Calculated properties

r2SCAN+U gives MgMo₂O₄ (Fd3̄m) a shear modulus of 43 GPa and a Young's modulus of 118 GPa.
r²SCAN predicts that the (10-12) surface of Zr4SiC2 (P63/mmc) has a surface energy of 1.89 J/m².
r²SCAN predicts that the (101̄0) PrPt₄B surface (P6/mmm) has a surface energy of 1.61 J/m².
r²SCAN predicts that the (101̄2) Ti₄SiN₃ surface (P6₃/mmc) has a work function of 3.37 eV.
r²SCAN gives HfTaC (P3m1) (remark: the magnetic order is undecided) a largest atomic moment of 0.06 μB, a magnetisation of 0.09 T and a size of the spin polarisation at Fermi level of 26 %.
r²SCAN gives Ba2PtSi3 (Fmmm) a magnetic moment of 0.00 μB per atom.
r2SCAN+rVV10 gives LiBiS₂ (R3̄m) a density of 5.49 g/cm³, an energy above competing phases of -9 meV/atom and a cohesive energy of 3.45 eV/atom.
a search for hops corrected in HSE06 (with a learned potential, which alone relaxed some or all structures) predicts that TiSiO₄ (F4̄3m) has a migration barrier for interstitial Cu along the easiest path, by HSE06 of 0.612 eV.
r²SCAN gives perovskite SmScO₃ a formation energy of -3.83 eV per atom.
r2SCAN+rVV10 gives the (001) AgNbO₃ surface (Cmcm) (remark: about 0.4 eV more on a face of like energy; a learned potential puts a cut that couldn't be used 0.21 J/m² lower; the crystal distorts in a learned potential) a semilocal electron affinity of 4.36 eV and a semilocal ionisation energy of 5.70 eV.
r²SCAN gives FeN (F4̄3m) a magnetic moment of 0.00 μB per atom.
When MoB2 (R-3m) is measured, the bulk modulus is 299 GPa (powder, synchrotron XRD in a diamond anvil cell). r²SCAN gives β-MoB₂ a bulk modulus of 312 GPa.
r²SCAN gives RuZn₄ (I4/m) a density of 8.84 g/cm³, an energy above competing phases of 81 meV/atom, a cohesive energy of 2.52 eV/atom and a states at Fermi level of 0.27 per eV per atom.
r2SCAN+U gives LiNiBO₃ (P6̄) a calculated least direct gap of 3.35 eV.
r²SCAN gives the (110) Mg₈Hg₁₆Cd₇GeS₃₂ surface (I4̄2m) a surface energy of 0.35 J/m².
r2SCAN+rVV10 predicts that monoclinic GaAlO3 (C2/m) has a density of 4.92 g/cm³, an energy above competing phases of 6 meV/atom and a cohesive energy of 5.82 eV/atom.
r2SCAN+rVV10 gives TaRhSi (Pnma) a density of 12.00 g/cm³, an energy above competing phases of -155 meV/atom, a cohesive energy of 7.23 eV/atom and a states at Fermi level of 0.17 per eV per atom.
r2SCAN+D4 gives YSbSe₃ (P2₁/m) a shear modulus of 15 GPa and a Young's modulus of 38 GPa.
r²SCAN gives neutral Vac_Ga in Hf₃GaC₂ (P6₃/mmc) (Ga-rich) a formation energy of 2.86 eV.
r²SCAN predicts that Ag₅Au₄Zn₂ (P2/m) has a shear modulus of 28 GPa and a Young's modulus of 76 GPa.
r²SCAN predicts that In2Al4O9 (P-3c1) has a formation energy of -2.74 eV per atom.
r2SCAN+rVV10 gives MgAlCrS4 (Imma) a volume of 18.7 Å³ per atom.
r2SCAN+rVV10 gives Bi₃Te (Pmm2) a volume of 33.7 Å³ per atom.
r²SCAN gives the (1-11) surface of LiVOF4 (P-1) (remark: perhaps lowered by a distortion) a surface energy of 0.01 J/m².